{"compound": "hcp lanthanum", "observed": "La (Fm-3m): volume 37.30 Å³/atom (diffraction)", "method": "LDA", "cell volume per atom [Å³/atom]": 33}